At the WC level, Si11C in Cm (under +1.5% shear between [010] and [001]) shows an electronic density of states near the Fermi level (within about 0.4 eV) of 0.081 states/eV per atom.
According to GGA-PBEsol, aluminum(III) oxide (Al2O3) in R-3 has a theoretical density of 3.751 g/cm3, a ⟨dNN⟩ of 1.855 angstrom, an a of 4.820 angstrom, a c of 13.46 angstrom and a smallest separation between any aluminum atom and another atom of 1.839 angstrom. As measured, Al2O3 (hexagonal, R-3c) has a density of 3970 kg/m³.
At the GGA-PBE level, LaYAl2O6 in I-42m (+1.5% biaxial strain in the (001) plane) shows an electron effective mass m* of 0.69 mₑ.
According to GGA-PBE, rutile germanium(IV) oxide has a volume of 10 Å³ per atom. As measured, it has a volume of 9.20 Å³/atom (diffraction).
According to PET-OMat-S (machine-learned potential), PbMgSSe in P4/mmm has an incompressibility of 54 GPa.
According to r²SCAN, CoAgNi in P3m1 (under uniaxial strain of -2.25% in the [0001] direction, other dimensions fixed) (remark: doubtful) has a net magnetic moment μ of 0.0 Bohr magnetons per atom.
At the GGA-PBEsol level, Li2AuSb in F-43m shows a theoretical density of 7.968 g/cm3, a ⟨dNN⟩ of 2.824 angstrom, an a of 6.521 angstrom and an average distance from the Sb site to its 8 nearest neighbors of 2.824 angstrom. As measured, it has a = 6.441 Å (ordered Zintl phase).
At the HSEsol level, hexagonal tungsten silicide in P6_222 (biaxially strained by +2.4% in the (0001) plane, cell otherwise fixed) shows a calculated direct gap Eg,dir of 0.971 eV.
According to RPBE, TiSi in Cmmm (+2.25% biaxial strain in the (001) plane) has a calculated energy gap of 0.0 eV. Experimentally, unstrained TiSi (Pnma) has a band gap of 0 eV (metallic, no gap).
According to GGA-PBEsol, a 2D form of diarsenic tritelluride (As2Te3) (uniaxial Δa/a0 = -1.5%, with a the shortest lattice vector) has a calculated direct gap Eg,dir of 0.816 eV.
At the HSE06@PBE level, HfZrSn2S8 in C2/m shows a calculated direct gap Eg,dir of 1.206 eV.
According to GGA-PBEsol, zinc-blende GaN in F-43m has an arithmetic mean of the Voigt and Reuss shear moduli of 105.7 GPa, a Young's modulus (Voigt–Reuss–Hill average) of 267.0 GPa, a stiffness matrix element C11 of 270.4 GPa, a stiffness matrix element C12 of 147.1 GPa and a stiffness matrix element C44 of 151.6 GPa. In experiments on it, the C11 is 285 GPa (4.7 K, picosecond acoustics). In experiments on GaN (F-43m), the Young's modulus is 293 GPa (film, Berkovich nanoindentation), the C12 is 149 GPa (film, 515 nm, 295 K, surface Brillouin scattering) and the C44 is 157.7 GPa (film, 515 nm, 295 K, surface Brillouin scattering). In experiments on GaN (P63mc), the shear modulus is 123 GPa (isotropic average of measured elastic constants).
According to GGA-PBEsol, LiFeN in P63mc (-1.5% uniaxial strain along [0001]) has an energy difference ΔE with respect to the unstrained lattice of 0.828 meV per atom and a longitudinal stress in uniaxial tension (+) or compression (−) of -1.440 GPa.
According to HSE06@PBE, SnSi5C6 in Cm (+2.4% biaxial strain in the (001) plane, other dimensions held) has a calculated direct gap Eg,dir of 2.107 eV.
According to r2SCAN+rVV10, 51R-SiC in R3m (+1.5% uniaxial strain along [0001]) has an electron effective mass m* of 0.48 mₑ. Experiment gives unstrained SiC (α, P63mc) an electron mass of 0.6 m_e (averaged effective mass).
According to LDA, Sn4Hf3GeN8 in Pm (biaxially strained by +1% in the (100) plane, cell otherwise fixed) has a directionally averaged hole effective mass (harmonic mean) of 0.660 mₑ, an energy difference ΔE with respect to the unstrained lattice of 1.547 meV per atom and an average of the two in-plane principal stresses (tension taken as positive) of 1.812 GPa.
At the GGA-PBEsol level, ZrW3TiC5 in R3m (+2.4% equibiaxial strain in (0001)) shows an a of 3.189 angstrom, a c of 37.22 angstrom, a theoretical density of 11.41 g/cm3, a ⟨dNN⟩ of 2.198 angstrom, a shortest Zr–neighbor distance in the first coordination shell of 2.276 angstrom and a longest Zr bond length in the first coordination shell of 2.334 angstrom.
According to PBEsol+D3(BJ), MgCdPI in P3m1 (remark: doubtful) has a directionally averaged hole effective mass (harmonic mean) of 0.143 mₑ.
At the GGA-PBE level, Ti2GeSi3 in P2/c shows a calculated energy gap of 0.0 eV.
According to rev-vdW-DF2, Sc4Se3Te3 in C2/m has a theoretical density of 4.901 g/cm3, a ⟨dNN⟩ of 2.727 angstrom, an a of 19.92 angstrom, a b-axis length of 3.974 angstrom, a c of 6.867 angstrom and an angle between the a and c axes of the conventional cell of 94.70 °.
According to PBE+D3(BJ), zinc(II) chloride (ZnCl2) in R-3m (pressurized to 1 GPa) has a lowest optical-branch frequency at the BZ center (negative for an imaginary mode) of 126.2 1/cm and an average ε∞ of 3.674.
At the HSE06 level, a 2D form of ZrTiTe4 shows a workfunction of 4.9 eV.
At the GGA-PBEsol level, SrAl2SnO6 in R32 (pressurized to 7.5 GPa) shows a calculated direct gap Eg,dir of 0.798 eV.
According to GGA-PBEsol, Ru2FeNi in C2/m (+1.2% biaxial strain in the (001) plane) has a volume of 12 Å³ per atom.
According to rev-vdW-DF2, Ti2ZrS3Se3 in P3m1 (+1.5% uniaxial strain along [1-100]) has a mean transverse normal strain of -0.330 %.
According to GGA-PBE, Mg2Zn3S4Se in R3m (under uniaxial strain of +4.5% in the [11-20] direction, other dimensions fixed) has a calculated energy gap of 1.5 eV.
According to LDA, CaRuO2Se in P4/mmm (pressurized to 15 GPa) has a calculated energy gap of 0.0 eV.
At the GGA-PBE level, orthorhombic TaNi3 (uniaxial strain ε = +1% along [001]) shows a volume of 12 Å³ per atom. When unstrained TaNi3 (Pmmn) is measured, the volume is 12.34 Å³/atom (diffraction).
At the GGA-PBEsol level, ZnBiS in Pnma shows a calculated energy gap of 0.0 eV.
According to GGA-PBE, CoPdNi2 in Pmm2 (-1.2% equibiaxial strain in (010)) has an electronic density of states near the Fermi level (within about 0.2 eV) of 1.368 states/eV per atom, a Fermi-surface average of vF of 2.249 10⁵ m/s, a spin polarization near EF of -78.82 % and a highest spin magnetic moment among all atomic sites of 1.785 μ_B.
At the PET-OMat-S (machine-learned potential) level, PtNi2GeSi2 in Pmm2 shows an arithmetic mean of the Voigt and Reuss shear moduli of 47.37 GPa and a Young's modulus (Voigt–Reuss–Hill average) of 129.0 GPa.
According to r²SCAN, ZrTiS4 in P-4m2 has a calculated direct gap Eg,dir of 0.590 eV.